At the GGA-PBE level, SnGeO₄ [I4₁/a] shows an atomic volume of 10.8 Å^3/atom. At the GGA-PBEsol level, TlGaBi₂ [P4/mmm] shows an average DOS within approximately ±0.2 eV of the Fermi level of 0.513 states/eV per atom. At the WC level, cubic HfO2 [Fm-3m] (at 3 GPa) shows a directional harmonic mean hole mass ⟨1/mh*⟩⁻¹ of 0.719 m0. At the PBE+D3(BJ) level, SbNbS4 [P3m1] shows an enthalpy of formation of -0.62 eV atom⁻¹. According to GGA-PBE, siderite (FeCO3) [R-3c] (on the lattice of MnCO3) has an average DOS within approximately ±0.2 eV of the Fermi level of 1.086 states/eV per atom and a highest spin moment of any atom of 3.764 Bohr magnetons. Experimentally, unstrained FeCO3 (calcite type, R-3c) has an ordered moment of 5 μB (for Fe, neutron diffraction). At the rev-vdW-DF2 level, ZnSnSeTe [P6̄m2] shows an enthalpy of formation of -0.19 eV atom⁻¹. According to PBE+D3(BJ), TaWMo2S8 [Imm2] has an average DOS within approximately ±0.4 eV of the Fermi level of 0.218 states/eV per atom. At the PET-OMat-S (machine-learned potential) level, Co₂CS [Pmn2₁] shows an atomic volume of 11.1 Å^3/atom. At the PET-MAD-S 1.6 (machine-learned potential) level, TiTa [R3̄m] shows an E − E(P3m1) of -21.49 meV per atom. At the r²SCAN level, K₄SbTaO₆ [P3] shows a polycrystalline shear modulus in the Voigt-Reuss-Hill approximation of 14.05 GPa, an E_Hill of 38.14 GPa, an elastic stiffness c11 of 87.81 GPa, an elastic stiffness c12 of 40.82 GPa and an elastic stiffness c13 of 3.47 GPa. At the GGA-PBE level, Au₂TaNbS₆ [Pmc2₁] shows an atomic volume of 22.2 Å^3/atom. At the PET-OMat-S (machine-learned potential) level, GaInAlN3 [P4mm] shows an enthalpy of formation of -0.23 eV atom⁻¹. At the PBE+U level, Gd2CoGe2 [C2/m] shows an atomic volume of 20.5 Å^3/atom. According to GFN1-xTB (tight binding), GeSi₅ [C2/m] ((100)-plane biaxial strain: +3.6%) has a total energy per atom referenced to zero strain of 23.61 meV per atom and a mean in-plane normal stress in the tension-positive convention of 4.426 GPa. At the AM05 level, VCr₂N₃ [R32] (lattice fixed to that of VW₂N₃) shows an average DOS within approximately ±0.2 eV of the Fermi level of 0.599 states/eV per atom, a spin polarization ratio near the Fermi energy of 36.84 % and a highest spin moment of any atom of 0.795 Bohr magnetons. According to GGA-PBEsol, Ge2SnSiO8 [P1] (-2.25% biaxial strain in the (001) plane) has an a of 5.058 angstrom, a b of 5.100 angstrom, a c-axis lattice parameter of 8.826 angstrom, a calculated density of 3.517 g cm⁻³, a mean nearest-neighbour distance of 1.716 angstrom and a shortest Sn–neighbor distance in the first coordination shell of 1.934 angstrom. At the DFT-LDA level, Mg₂Hg₃Te₅ [Imm2] (under +0.75% shear between [100] and [010]) shows a me* of 0.03 m0. According to GGA-PBEsol, VCo₂NiSi₂ [P2₁/m] ([001] axis strained uniaxially by -0.5%) has an a of 5.546 angstrom, a b of 3.547 angstrom, a c-axis lattice parameter of 6.838 angstrom, a calculated density of 7.003 g cm⁻³, a mean nearest-neighbour distance of 2.286 angstrom and a shortest Co–neighbor distance in the first coordination shell of 2.208 angstrom. At the MACE-MPA-0 (machine-learned potential) level, In2Al2O3S3 [R3] shows an enthalpy of formation of -1.34 eV atom⁻¹. At the r²SCAN level, Al₂GeSiO₇ [Cm] shows a calculated band gap of 4.55 eV. At the GGA-PBE level, defect chalcopyrite ZnGa2Se4 [I-4] (+2% biaxial strain in the (001) plane) shows a strain component in the direction normal to (001) of -1.886 %. According to GGA-PBEsol, LiCuInGaO₄ [P3m1] (remark: doubtful: it includes the strain energy of another functional's geometry) has an enthalpy of formation of -1.49 eV atom⁻¹. At the GGA-PBEsol level, rock-salt TiO shows a mean Fermi speed of 5.898 10⁵ m/s. At the PBE+U level, CoCr₃O₇ [R3̄] shows an a of 7.755 angstrom and a c-axis lattice parameter of 14.46 angstrom. At the GLLB-SC level, an isolated sheet of Ge₂SeTe (uniaxial ΔL/L0 = +2% along the in-plane direction orthogonal to a shortest lattice vector) shows a calculated band gap of 1.03 eV. According to PET-MAD-S 1.6 (machine-learned potential), WV₃C₄ [P3̄m1] has a polycrystalline shear modulus in the Voigt-Reuss-Hill approximation of 221.3 GPa, an E_Hill of 515.8 GPa, an elastic stiffness c11 of 513.7 GPa, an elastic stiffness c12 of 48.33 GPa, an elastic stiffness c13 of 135.7 GPa and an elastic stiffness c33 of 696.2 GPa. At the GGA-PBEsol level, TiMo₅N₆ [C2/m] shows a calculated density of 8.724 g cm⁻³, a mean nearest-neighbour distance of 2.130 angstrom, an a of 14.66 angstrom, a b of 2.837 angstrom, a c-axis lattice parameter of 5.597 angstrom and a lattice angle β of the conventional cell of 90.10 degrees. According to GGA-PBEsol, hexagonal-diamond Ge [P63/mmc] (-2.25% uniaxial strain along [11-20], other dimensions held) has a total energy per atom referenced to zero strain of 5.414 meV per atom and a uniaxial normal stress (compression negative) of -3.259 GPa. At the PET-MAD-S 1.6+D3(BJ) (machine-learned potential) level, GaAl₃As₃Sb [R3m] shows a polycrystalline shear modulus in the Voigt-Reuss-Hill approximation of 35.74 GPa, an E_Hill of 90.38 GPa, an elastic stiffness c11 of 116.5 GPa, an elastic stiffness c12 of 40.07 GPa, an elastic stiffness c13 of 32.58 GPa and an elastic stiffness c33 of 131.9 GPa. At the GGA-PBE level, hexagonal close-packed La shows an atomic volume of 37.9 Å^3/atom. In the lab, La (Fm-3m) shows a volume of 37.13 Å³/atom (diffraction). According to GGA-PBE, In₂Ga₂P₃Bi [Cm] (remark: doubtful) has an average DOS within approximately ±0.2 eV of the Fermi level of 0.097 states/eV per atom. According to PBE+U, Na₂CuCrF₆ [Pnnm] has a net magnetic moment μ of 0.30 μB/atom.